First-principles data

With MACE-MPA-0 (machine-learned potential), we obtain for HgZn2O3 (C2) a formation energy per atom of -1.12 eV/atom.
Calculations on Cd₅Hg₃Te₈ (Pm, monoclinic) (Pm-ordered, unlike-pair fraction 50%) with DFT (LDA) yield a formation energy per atom of -0.27 eV/atom.
With SevenNet-0 (machine-learned potential), we obtain for TiOHCl (Pmm2) a formation energy per atom of -1.40 eV/atom.
Calculations on FeGe2 (Fmmm) with DFT (PBE) (remark: doubtful: it includes the strain energy of another functional's geometry) yield a formation energy per atom of -0.05 eV/atom.
Calculations on SiGe₃ (C2/m, monoclinic) with DFT (LDA) yield a formation energy per atom of 0.01 eV/atom.
Calculations on TaMoN₂ (Imm2, orthorhombic) with SCAN (remark: doubtful: it includes the strain energy of another functional's geometry) yield a formation energy per atom of -0.87 eV/atom.
With PET-MAD-S 1.6 (machine-learned potential), we obtain for SnSi₃Ge₄ (I4̄2m, tetragonal) a formation energy per atom of 0.05 eV/atom.
With SevenNet-l3i5 (machine-learned potential), we obtain for Mg₂ZrGeO₆ (R3, rhombohedral) a formation energy per atom of -2.55 eV/atom.
With DFT (LDA), we obtain for Si₅GeP₈ (Pm, monoclinic) (remark: doubtful: it includes the strain energy of another functional's geometry) a formation energy per atom of 0.09 eV/atom.
With DFT (LDA), we obtain for cubic KTaO₃ (relaxed from R3c) a formation energy per atom of -3.18 eV/atom. In experiments on it, the formation enthalpy is -1408 kJ/mol, or -2.919 eV/atom (perovskite, powder, calorimetry).
Calculations on ZrMoN₂ (R3̄m, rhombohedral) with DFT (PBE) yield a formation energy per atom of -0.94 eV/atom.
With PET-MAD-S 1.6 (machine-learned potential), we obtain for Li₃Mg₂Bi₂ (C2/m, monoclinic) a formation energy per atom of -0.15 eV/atom.
Calculations on Au₂BiInO₄ (P3̄m1, trigonal) with DFT (r2SCAN) yield a formation energy per atom of -0.93 eV/atom.
With DFT (PBEsol), we obtain for HfZrS₄ (Pc, monoclinic) a formation energy per atom of -1.56 eV/atom.
With PET-OMAD-S+D3(BJ) (machine-learned potential), we obtain for Ga₅P₃As₂ (Imm2, orthorhombic) a formation energy per atom of -0.33 eV/atom.
With AM05, we obtain for LiNa₂CuSe₂ (P6̄m2, hexagonal) a formation energy per atom of -0.82 eV/atom.
Calculations on CoAuAl (P3m1, trigonal) with SevenNet-0 (machine-learned potential) yield a formation energy per atom of -0.09 eV/atom.
With rSCAN, we obtain for In3GaNSb3 (Amm2) (remark: doubtful: it includes the strain energy of another functional's geometry) a formation energy per atom of -0.01 eV/atom.
Calculations on WGa2B2 (Imm2) with MACE-MPA-0 (machine-learned potential) yield a formation energy per atom of 0.25 eV/atom.
With DFT (r2SCAN), we obtain for MgAl2ZrO6 (P4/mmm) a formation energy per atom of -2.94 eV/atom.
With MACE-MPA-0 (machine-learned potential), we obtain for NaAgCl2 (P3m1) a formation energy per atom of -1.21 eV/atom.
With DFT (PBE), we obtain for Pd3Cu3Sn2 (R-3m) a formation energy per atom of -0.26 eV/atom.
Calculations on Nb₃Si₄C₅Ge₂ (Cm, monoclinic) with DFT (PBE) (remark: doubtful: it includes the strain energy of another functional's geometry) yield a formation energy per atom of 0.06 eV/atom.
Calculations on Sn3SiO8 (Cmmm) with SevenNet-0 (machine-learned potential) yield a formation energy per atom of -1.86 eV/atom.